First-principles data

## (010) NbWAl6 surface (C2/m), 3.9 Å thick
DFT (r2SCAN) results
WF: 4.38 eV

## La3IrAu (Cmcm)
hybrid DFT (HSE06) results
density of electronic states g(E) within roughly 0.4 eV on either side of the Fermi level: 0.725 states/eV per atom

## Tl2HfSe3 (P2_1/m), free-standing 2D crystal, 1-layer slab
hybrid DFT (HSE06) results
electron affinity χ: 2.92 eV

## Zr2NiS4 (Cm), (010) surface, 9.1 Å film
DFT-PBEsol results
E_vac − E_VBM: 4.71 eV

## IrMnO4 (I4_1md), neutral Ir-on-Mn antisite defect, supercell size: 24 atoms, reference: pure elements
DFT (r2SCAN) results
remark: doubtful
ΔE_f: 3.46 eV

## Mg3Hf2TiN6, thin (100)-oriented layer, thickness ≈ 13 Å, indices referred to the ordered cell
GW (G0W0@r2SCAN) results
theoretical bandgap: 2.38 eV

## Ba2LuWO6 (Fm-3m), Lu-site Sr, sublattice concentration 1/4
r2SCAN+SOC results
density of electronic states g(E) within roughly 0.4 eV on either side of the Fermi level: 0.290 states/eV per atom

## Mo2ReS5Te (Cm), free-standing 2D crystal, 2-layer
r2SCAN+D3(BJ) results
energy of cleavage: 0.47 J/m^2

## TlZnCl3 (C2/m), neutral vacancy on the Tl sublattice, supercell size: 30 atoms, reference: pure elements
DFT-PBEsol results
ΔE_f: 2.62 eV

## Sc4Sb3Se (Pmm2), Se-site Te, sublattice concentration 1/4
DFT (r2SCAN) results
density of electronic states g(E) within roughly 0.4 eV on either side of the Fermi level: 0.376 states/eV per atom

## AlPSe3 (R3)
HSE06+D3(BJ) results
electron band mass: 0.30 mₑ

## (001) YAu3Ga2 surface (C2/m), 12.7 Å thick
hybrid DFT (HSE06) results
remark: doubtful: it includes the strain energy of another functional's geometry
surface energy: 1.09 J/m^2

## TaW2Re4 (I4mm)
DFT (r2SCAN) results
mean atomic volume: 15.6 Å³/atom

## y-Y2Si2O7, Si-site Fe (site 1 of 2), sublattice concentration 1/8
PBEsol+U results
total magnetization of the cell: 4 Bohr magnetons
highest spin moment of any atom: 3.284 Bohr magnetons

## (001) RhAsP surface (P2_1/c), 8.2 Å thick
optB86b-vdW results
remark: doubtful: it includes the strain energy of another functional's geometry
surface energy: 1.46 J/m^2

## Ca4In3 (R-3), neutral Ca vacancy (next to 8 Ca and 6 In), 28-atom cell, In-rich
DFT (r2SCAN) results
ΔE_f: -0.48 eV

## BaSr2ZnF8 (P2/m), neutral F vacancy (4-fold site), 36-atom cell, from the pure elements
DFT (r2SCAN) results
ΔE_f: 5.71 eV

## Na3NbS2Se2 (Fmm2)
DFT-PBEsol results
a-axis lattice constant: 9.444 Å
unit-cell edge length b: 10.90 Å
c: 7.383 Å

## (100) MoIr8 surface (I4/mmm), 8.1 Å thick
DFT-PBEsol results
WF: 4.95 eV

## CaPb2O2Cl2 (C2/m)
vdW-DF2 results
hole effective mass (harmonic mean over directions): 1.753 mₑ

## Mg3ZrPt2 (Pmc21), (110) surface, 11.2 Å film
DFT (r2SCAN) results
avg. NN distance r_NN: 2.659 Å
film thickness measured between the outermost atomic centers: 10.00 Å
closest atom–atom distance: 2.561 Å

## Na3BrI2 (I4/mmm)
DFT (r2SCAN) results
mean atomic volume: 31.2 Å³/atom

## Lu2ZnO4 (C2/m), Al substituting for Zn, 1 in 4
PBE0-1/3 results
theoretical electronic gap between occupied and empty levels: 2.408 eV
total magnetization of the cell: 1 Bohr magnetons
highest spin moment of any atom: 0.071 Bohr magnetons

## cubic BaSnO3 (Pm-3m), W substituting for Sn, 1 in 8
optB88-vdW results
remark: doubtful
ΔE_sub: -1.07 eV

## (10-10) Fe2Mo surface (P6_3/mmc), 8.0 Å thick
SevenNet-0 (machine-learned potential) results
surface energy: 2.31 J/m^2

## CaPtGa5 (P4/mmm), Ga-site Zn (12-fold site), sublattice concentration 1/20
DFT (r2SCAN) results
a-axis lattice constant: 4.366 Å
c: 6.797 Å
mean dopant-site bond length (CN = 12): 2.991 Å
volume change per atom: -0.320 %

## KNaMg2Bi2 (P4mm), Bi-site As (site 1 of 2), sublattice concentration 1/8
hybrid DFT (HSE06) results
remark: doubtful: it includes the strain energy of another functional's geometry
ΔE_sub: -0.48 eV

## Al2SiTe (I-42d), (110) surface, 18.9 Å film
r2SCAN+SOC results
electron affinity χ: 4.30 eV

## Ag4Br3I (I-42m)
hybrid DFT (HSE06) results
theoretical widest DOS gap near the Fermi level E_F: 2.426 eV
theoretical electronic gap between occupied and empty levels: 2.426 eV
experiment: AgBr0.75I0.25 (alloy, Fm-3m): band gap = 2.45 eV (4.2 K, analysis of the indirect optical absorption edge)

## SnPtO4 (C2/m), free-standing 2D crystal, 1-layer slab
r2SCAN+D3(BJ) results
energy of cleavage: 0.48 J/m^2

## AgCu8 (C2/m)
DFT-PBEsol results
theoretical bandgap: 0.00 eV

## Ba2PtAl2 (R-3m)
DFT-PBEsol results
a-axis lattice constant: 4.295 Å
c: 30.25 Å
ρ_calc: 5.397 g/cm3
avg. NN distance r_NN: 2.882 Å
closest atom–atom distance: 2.550 Å